- rock salt NaI, neutral Na vacancy (V_Na), Na-rich environment, 32 atoms per supercell: DFT (PBEsol) defect formation energy 3.65 eV
- C14 ZrOs2, neutral Zr vacancy (V_Zr), Os-rich environment, 36 atoms per supercell: SevenNet-0 (machine-learned potential) defect formation energy 2.59 eV
- θ-CuGa2, neutral Cu vacancy (V_Cu), Ga-rich environment, 24 atoms per supercell: DFT (r2SCAN) (remark: doubtful: it includes the strain energy of another functional's geometry) defect formation energy 0.25 eV
- Mg2 O7 Zn5 (R3m, no. 160), neutral Zn-on-Mg antisite (Zn_Mg) (site 1 of 2), 42-site supercell, all Δμ = 0 relative to the elemental phases: SevenNet-0+D3(BJ) (machine-learned potential) defect formation energy 2.49 eV
- Pt1 S1 Se3 Sn1 (P3m1, no. 156), neutral S self-interstitial (S_i), 24-site supercell, all Δμ = 0 relative to the elemental phases: DFT (PBE) (remark: doubtful: it includes the strain energy of another functional's geometry) defect formation energy 2.29 eV
- Mg1 S2 Se2 Zn3 (Amm2, no. 38), neutral S vacancy (V_S), 32-site supercell, all Δμ = 0 relative to the elemental phases: DFT (PBEsol) defect formation energy 3.70 eV
- As2 Ga1 In2 Sb1 (P3m1, no. 156), neutral In self-interstitial (In_i), 24-site supercell, all Δμ = 0 relative to the elemental phases: DFT (PBE) (remark: doubtful) defect formation energy 1.75 eV
- NaScZn4As4 (P-1), neutral Zn vacancy (7-fold site), 30-atom cell, from the pure elements: r²SCAN+D3(BJ)+SOC (remark: doubtful: it includes the strain energy of another functional's geometry) defect formation energy 1.73 eV
- As2 Co1 K1 Mn1 (I-4m2, no. 119), neutral Co vacancy (V_Co), 25-site supercell, all Δμ = 0 relative to the elemental phases: DFT (PBEsol) (remark: doubtful) defect formation energy 1.45 eV
- Cd3 Mg1 O8 Zn4 (P3m1, no. 156), neutral Mg-on-Zn antisite (Mg_Zn) (site 2 of 2), 32-site supercell, all Δμ = 0 relative to the elemental phases: DFT (PBEsol) defect formation energy -2.47 eV
- Nb (Im-3m), neutral Nb vacancy, 32-atom cell, from the pure elements: GFN1-xTB (tight binding) defect formation energy 0.58 eV [experimental value: Nb (Im-3m): vacancy formation energy 2.65 eV (by positron annihilation)]
- Ga1 In6 P7 (R3m, no. 160), neutral In vacancy (V_In) (site 2 of 6), 42-site supercell, all Δμ = 0 relative to the elemental phases: PET-OMat-S (machine-learned potential) defect formation energy 3.87 eV
- Pt4GeSi (C2/m), neutral Pt-on-Ge antisite, 24-atom cell, from the pure elements: DFT (PBEsol) defect formation energy 2.66 eV
- F1 Li4 N1 (I41/a, no. 88), neutral F self-interstitial (F_i), 24-site supercell, all Δμ = 0 relative to the elemental phases: DFT (PBEsol) defect formation energy -3.44 eV
- monoclinic LaTaO4 (P21/c, no. 14), neutral O vacancy (V_O) (site 3 of 4), 24-site supercell, all Δμ = 0 relative to the elemental phases: DFT (PBE) defect formation energy 6.31 eV
- Ge1 O8 Si2 Sn1 (Cmm2, no. 35), neutral O vacancy (V_O) (next to 1 Ge and 2 Si), 24-site supercell, all Δμ = 0 relative to the elemental phases: MACE-MPA-0 (machine-learned potential) defect formation energy 4.56 eV
- Cd4Hg2S5Te (P1), neutral S interstitial, 24-atom cell, from the pure elements: TPSS (remark: doubtful: it includes the strain energy of another functional's geometry) defect formation energy 1.12 eV
- B1 PbSe, neutral Pb vacancy (V_Pb), Pb-rich environment, 32 atoms per supercell: DFT (PBEsol) defect formation energy 2.39 eV
- Cd4 Se3 Te1 (P-43m, no. 215), neutral Te vacancy (V_Te), 32-site supercell, all Δμ = 0 relative to the elemental phases: DFT (PBEsol) (remark: doubtful) defect formation energy 2.49 eV
- Mg1 O2 Zn1 (P4/mmm, no. 123), neutral Mg-on-Zn antisite (Mg_Zn), 32-atom supercell at -0.75% equibiaxial strain parallel to (001), pure elements as reservoirs: optB88-vdW defect formation energy -3.15 eV
- As1 Nb1 P1 Ta1 (Imm2, no. 44), neutral As-on-Ta antisite (As_Ta), 36-site supercell, all Δμ = 0 relative to the elemental phases: MACE-MPA-0 (machine-learned potential) defect formation energy 3.01 eV
- Ga2 In1 P3 (P63mc, no. 186), neutral In-on-Ga antisite (In_Ga) (site 2 of 2), 36-site supercell, all Δμ = 0 relative to the elemental phases: DFT (PBEsol) defect formation energy 0.37 eV
- Mo1 N2 W1 (P3m1, no. 156), neutral Mo-on-W antisite (Mo_W) (site 1 of 2), 32-atom supercell at -2% equibiaxial strain parallel to (0001), pure elements as reservoirs: rSCAN (remark: doubtful: it includes the strain energy of another functional's geometry) defect formation energy -0.24 eV
- YScTa2O8 (P2), neutral Y interstitial, 24-atom cell, from the pure elements: MACE-MPA-0 (machine-learned potential) defect formation energy 2.90 eV